Computed values

theta-Ni$_{2}$Si in P6$_{3}$/mmc was studied in r2SCAN, where its lowest ω$_{opt}$(Γ) (< 0 if imaginary) equals 120.6 cm⁻¹.

Within HSE06, Zr2Co in I4/mmm is found to have a second-order elastic constant C$_{13}$ of 73.24 GPa, a second-order elastic constant C$_{33}$ of 177.2 GPa, a second-order elastic constant C$_{44}$ of 73.06 GPa, a highest spin moment of any atom of 1.796 μ_B, a Poisson's ratio (Voigt–Reuss–Hill average) of 0.256 and a longitudinal acoustic velocity (polycrystalline average) of 5.295 km/s.

MnP-type ZrTe in Pnma was studied in PBEsol, where its lattice constant a equals 7.337 Å, its unit-cell edge length b equals 3.730 Å, its c lattice constant equals 6.935 Å, its mass per unit volume equals 7.657 g/cm3 and its mean NN distance equals 2.855 Å. Experimentally, ZrTe (Pnma) has a = 7.391, b = 3.772, c = 6.943 Å (293 K, diffraction, on the paper's own axes).

Sr$_{2}$SiO$_{4}$ in I4/mmm was studied in PBEsol, where its computed minimum direct band gap equals 4.563 eV.

Mn$_{2}$AlB$_{2}$ MAB phase in Cmmm was studied in HSEsol (remark: doubtful: the run may have ended in a false, metastable or unconverged electronic or spin state), where its net magnetization equals 0.20 Bohr magnetons per atom.

Within PBEsol, TaNb3V2C3 in P3m1 is found to have a ΔE$_{f}$ of -0.52 eV/atom.

Within PBE0+SOC, Mg$_{2}$Hg$_{2}$ZnS$_{5}$ in Cm is found to have a computed VBM–CBM gap of 2.80 eV.

Si5C3 in Amm2 (at 4 GPa) was studied in PBEsol, where its computed VBM–CBM gap equals 0.00 eV.

Within TM, chalcopyrite BeGeN$_{2}$ (+1.6% biaxial strain in the (001) plane) is found to have a computed VBM–CBM gap of 3.05 eV. In the lab, unstrained BeGeN2 (Pmc21) shows a band gap of 4.9 eV (powder, diffuse reflectance).

Within r2SCAN, VRuF$_{6}$ in R$\bar{3}$ is found to have a computed VBM–CBM gap of 0.00 eV.

CdHgSeTe in P3m1 was studied in LAK, where its computed VBM–CBM gap equals 0.00 eV.

Within r2SCAN, MgGa₂PbN₄ in I4̄2m, tetragonal is found to have a CBM effective mass of 0.12 m0.

Within PBEsol, CuCd$_{2}$GaTe$_{4}$ in I$\bar{4}$ is found to have a computed minimum direct band gap of 0.324 eV.

Within r²SCAN+rVV10, NiAu$_{3}$ in P4/mmm (-1.5% biaxial strain in the (001) plane) is found to have a density of states within about 0.2 eV of the Fermi energy of 0.549 states/eV per atom, a mean Fermi velocity ⟨v$_{F}$⟩ of 5.509 10⁵ m/s, a strain energy per atom of 1.579 meV per atom and an average of the two in-plane principal stresses (tension taken as positive) of -0.989 GPa.

InAlB$_{2}$P$_{4}$ in Pmm2 (at 7.5 GPa) was studied in PET-OMat-S (machine-learned potential), where its mean atomic volume equals 15.9 Å3/atom.

InAl4AsSb4 in R3m was studied in r²SCANh, where its mean atomic volume equals 29.0 Å3/atom.

RbK₂ReO₄ in I4̄, tetragonal was studied in HSE06, where its computed minimum direct band gap equals 3.520 eV.

CuAuF$_{4}$ in C2/m was studied in HSE03, where its net magnetization equals 0.00 Bohr magnetons per atom.

Within HSE06, RhNi$_{3}$ in I4/mmm (on the lattice of CoNi3) is found to have a net magnetization of 0.95 Bohr magnetons per atom.

Within PET-OMat-S (machine-learned potential), CGe$_{13}$ in I$\bar{4}$m2 is found to have a second-order elastic constant C$_{44}$ of 54.34 GPa, a Poisson's ratio (Voigt–Reuss–Hill average) of 0.212, an empirically predicted hardness H$_{V}$ of 6.671 GPa, a longitudinal acoustic velocity (polycrystalline average) of 4.840 km/s, a transverse wave speed c$_{T}$ in a polycrystalline solid of 2.925 km/s and a Debye characteristic temperature from elastic data of 343.7 K.

AlSiP in P3m1 (-4.5% uniaxial strain along [0001]) was studied in r2SCAN, where its average strain perpendicular to the loading direction equals 0.927 %.

SrMg$_{4}$S$_{3}$O$_{2}$ in Cm was studied in LDA, where its direction-averaged hole mass m$_{h}$ (harmonic mean) equals 0.765 m0.

ScMgAu$_{2}$ in P4/mmm was studied in MS-B86bl (remark: doubtful), where its mean Fermi velocity ⟨v$_{F}$⟩ equals 6.766 10⁵ m/s.

Ga3Al2As4Sb in R3m was studied in HSE06, where its computed VBM–CBM gap equals 0.67 eV.